Calculated properties

According to DFT-LDA, AlB2-type yttrium diboride in P6/mmm, #191 has an average volume per atom of 11.5 Å³/atom. When YB2 (P6/mmm) is measured, the volume is 11.98 Å³/atom (diffraction).
According to PET-MAD-S 1.6 (machine-learned potential), TiNb2C3 in P-3m1, #164 has a lowest zone-centre optic mode frequency (negative when imaginary) of 122.5 1/cm.